First-principles data

| compound | symmetry | case | method | result | experiment |
|---|---|---|---|---|---|
| zinc-blende CTi | - | - | PBEsol | calculated minimum direct band gap 0.353 eV | - |
| C2HfP2Ta3 | P3m1, No. 156 | - | MACE-MPA-0 (machine-learned potential) | single-crystal elastic constant C44 92.27 GPa | - |
| Be4CdS5 | R3m, No. 160 | - | PBEsol | volume 16.0 A^3/atom | - |
| N4Sn3 | I-43d, No. 220 | - | PBEsol | harmonic average of the effective mass of holes over crystal directions 0.975 m_e; G_Hill 35.14 GPa; polycrystalline Young's modulus (Hill) 91.25 GPa; single-crystal elastic constant C11 93.44 GPa; single-crystal elastic constant C12 66.49 GPa | N4Sn3 (γ, spinel, Fd-3m): shear modulus 64 GPa (nanoindentation) |
| HfSi3O8 | Pmm2 | - | HSE06 | calculated E_gap 5.23 eV | - |
| Co6Ge5SiTi | P6mm, No. 183 | +1.5% uniaxial strain along [0001] | PBE | total magnetic moment per atom 0.00 Bohr magnetons per atom | - |
| AlGa2N3 | P3m1, No. 156 | P3m1 order with 17% unlike pairs | HSE03 | calculated E_gap 3.64 eV | AlGa2N3 (alloy, P63mc): band gap 4.09 eV (film, photoluminescence peak) |
| BaLaMn2O6 | P4/mmm | spins ferromagnetic | LDA | D(E) averaged from about 0.2 eV below to about 0.2 eV above E_F 0.122 states/eV per atom; degree of spin polarisation around E_F 93.24 %; largest atomic spin magnetic moment 2.823 μ_B | - |